Calculated properties

Compound; Symmetry; System; experiment; Functional; Remark; Result
In3Al3SbP2As3; P31m; -; -; PBEsol; -; "a 7.176 angstrom; c 6.829 angstrom; density ρ 4.546 g/cm^3; mean nearest-neighbor separation 2.490 angstrom; shortest interatomic distance 2.417 angstrom"
Sn4HfS10; #12; 2D sheet, 2 layers thick; -; r2SCAN+rVV10; doubtful: the k-mesh, or the interpolation on it, may be too coarse; ionisation energy 7.0 eV
CuZr2Se4; #227; -; -; GFN1-xTB (tight binding); -; calculated electronic band gap 0.0 eV
ordered Mg0.25Zn0.75O; #25; N incorporated on the O sublattice (N_O) (next to 2 Mg and 2 Zn), N doping level: 25%; -; LDA+U; -; calculated highest occupied to lowest unoccupied eigenvalue gap 0.000 eV
carobbiite (KF); -; (001) surface, 10.8 Å slab; -; SevenNet-l3i5+D3(BJ) (machine-learned potential); -; surface energy σ 0.3 J/m²
(001)-oriented C54 TiSi2 surface; -; 8.6 Å slab; TiSi2 (Fddd): work function = 4 eV; PBE; -; electron work function 3.7 eV
(11-20)-oriented ordered PbS0.5Se0.5 surface; #166; 8.5 Å slab; bulk PbS0.5Se0.5 (alloy, Fm-3m): band gap = 0.33 eV (300 K); HSE06@PBE; -; calculated electronic band gap 1.7 eV
AlScCu2O4; #10; -; -; PBE; -; "calculated largest energy gap near the Fermi level 2.021 eV; calculated highest occupied to lowest unoccupied eigenvalue gap 2.021 eV"
(010)-oriented NiCoB2 surface; #38; 8.8 Å slab; -; WC; -; DOS within ~0.2 eV of EF 0.525 states/eV per atom
Cu2InSb; #187; -; -; PBE; -; ΔEf 0.0 eV atom⁻¹
(110)-oriented Hg2K surface; #74; 4.5 Å slab; -; revPBE; -; surface energy σ 0.5 J/m²
(001)-oriented NbYO4 surface; #4; 10.6 Å slab; -; PBEsol; doubtful; electron affinity χ 1.1 eV